Computed values

At the DFT (r2SCAN) level, the OZn(10-10) surface shows an ionization potential of 5.87 eV. As measured, it has an ionisation energy of 8 eV ((10-10) face). At the r2SCAN+rVV10 level, the Bi₅Pd₃Sr₂(111) surface in No. 36 shows a surface energy of 0.71 J/m².